When Al3PNSb (P3m1) is calculated with DFT (PBE), the C33 is 163.2 GPa, the C44 is 22.22 GPa, the Poisson's ratio from the Hill-averaged bulk and shear moduli is 0.349, the longitudinal wave speed c$_{L}$ in a polycrystal is 5.366 km s⁻¹, the S-wave velocity of the polycrystalline material is 2.586 km s⁻¹ and the Debye temperature from elastic constants is 321.9 K.
When a 2D sheet of manganese disulfide is calculated with DFT (PBE) (remark: not the ground state), the magnetic moment is 1.0 μB/atom.
When orthorhombic barium indate (Ima2, #46) (-2% uniaxial strain along [100]) is calculated with DFT (PBEsol), the lattice constant a is 16.20 Å, the b-axis length is 6.198 Å, the cell length c is 5.997 Å, the crystallographic density D$_{x}$ is 6.446 g cm⁻³, the average distance from each atom to its closest neighbor is 2.209 Å and the minimum first-shell coordination distance d$_{min}$ of In is 2.034 Å. Measurements on Ba2In2O5 (Ima2) find a = 16.754, b = 6.105, c = 5.973 Å (diffraction, on the paper's own axes).
We ran PET-OMat-S (machine-learned potential) on tetragonal ordered SnSe$_{0.25}$Te$_{0.75}$ (P4/mmm, #123) (-3% biaxial strain in the (001) plane) (remark: without LO-TO splitting) and found that its highest phonon wavenumber at q = 0 (without LO–TO splitting) is 108 cm⁻¹.